C16H16O6 (P-1): theory against experiment

Volume. Calculations give 8.75 Å³/atom with r2SCAN+rVV10. Measurements give 9.55 Å³/atom (120 K, diffraction) and 9.77 Å³/atom (296 K, diffraction).